Calculated properties

formula & space group & case & method & remark & volume [Å³ per atom] & lab value \\
\hline
trigonal ordered Ge$_{0.25}$Si$_{0.75}$O$_{2}$ & P3m1 & - & rigid-ion Morse (force field) & - & 17.9 & - \\
InAl2BP4 & P3m1 & - & PBE & - & 19.9 & - \\
orthorhombic AgNi$_{4}$Pt$_{2}$Fe$_{5}$ & Pmm2 & - & PBEsol & - & 12.1 & - \\
orthorhombic NiPdFeMn & Pmmm & - & SevenNet-l3i5 (machine-learned potential) & - & 12.7 & - \\
tetragonal NiCoFe$_{2}$ & P4mm & +4.5% uniaxial strain parallel to [110] & PBEsol & - & 11.2 & - \\
hcp gold & P6$_{3}$/mmc & - & PBEsol & - & 17.0 & volume = 17.77 Å³/atom (diffraction) \\
Tb5Ni2Sb & I4/mcm & - & PBE & - & 24.6 & - \\
C15 Ni$_{2}$La & Fd$\bar{3}$m & (110) in-plane biaxial strain of +1% & PET-OMat-S (machine-learned potential) & - & 16.6 & unstrained Ni2La (Fd-3m): volume = 15.86 Å³/atom (diffraction) \\
monoclinic Sb$_{2}$AsPF & C2/m & - & PBE+D3(BJ) & - & 21.7 & - \\
spinel CdIn2O4 & Fd-3m & - & MACE-MPA-0 (machine-learned potential) & - & 14.5 & volume = 13.75 Å³/atom (diffraction) \\
rhombohedral ordered Zn$_{0.75}$Hg$_{0.25}$Se & R3m & - & PET-OMAD-S (machine-learned potential) & - & 23.9 & - \\
tetragonal ordered PbS$_{0.8}$Se$_{0.2}$ & I4/mmm & - & PBE & - & 28.1 & - \\
InGaNAs & Pmm2 & -1% biaxial strain in the (100) plane & PET-OMat-S (machine-learned potential) & - & 19.3 & - \\
tetragonal ZnSnSSe & P4/mmm & - & LDA & - & 20.6 & - \\
rhombohedral CdAu$_{4}$FeY$_{3}$ & R$\bar{3}$ & - & PBE & - & 21.7 & - \\
TaNb3O8 & Cmmm & -0.5% uniaxial strain along [001] & SevenNet-0 (machine-learned potential) & - & 12.2 & - \\
trigonal Y$_{3}$GaN$_{4}$ & P3m1 & - & LDA & doubtful: it relaxed to a cell whose proportions differ from the given one's by over 8% & 15.3 & - \\
high quartz (silicon dioxide) & - & (11$\bar{2}$0) in-plane biaxial strain of +1% & PBE & - & 14.4 & unstrained SiO2 (P6222): volume = 13.23 Å³/atom (diffraction) \\
hexagonal ScBN$_{2}$ & P$\bar{6}$m2 & - & rev-vdW-DF2 & - & 14.2 & - \\
CuS & P42/mmc & -3% uniaxial strain along [110] & r2SCAN & - & 17.8 & unstrained CuS (P63/mmc): volume = 17.01 Å³/atom (diffraction) \\
A7 antimony & - & 1 GPa & PBE & - & 31.0 & Sb (R-3m) at ambient pressure: volume = 30.20 Å³/atom (diffraction) \\
monoclinic SnGeSi & Cm & (001) in-plane biaxial strain of -1.6% & MACE-MPA-0 (machine-learned potential) & - & 25.4 & - \\
tetragonal Rh$_{2}$LaGe$_{2}$ & I4/mmm & 8 GPa & LDA & - & 16.9 & - \\
cubic manganese metal & Fm$\bar{3}$m & - & LDA & - & 10.1 & Mn (I-43m): volume = 12.20 Å³/atom (diffraction) \\